Calculated properties

optB86b-vdW+U+SOC gives Gd2CuO4 (I4/mmm) a density of states within about 0.2 eV of the Fermi energy of 0.100 states/eV per atom, a maximum local spin moment of 6.798 μ_B and a highest atom-resolved orbital moment mL in absolute value of 0.009 μ_B.
PET-OMAD-S+D3(BJ) (machine-learned potential) predicts that C18H10Cl2O2S2 (P-1) has a volume of 10.6 Å^3/atom. When it is measured, the volume is 11.20 Å³/atom (130 K, diffraction).
r²SCAN+SOC gives Ni9AuSn2 intermetallic (P4/mmm) a magnetic moment per atom of 0.21 Bohr magnetons per atom.
TM predicts that CaPb4S5 (I4/m) has an electron band mass of 0.26 m0.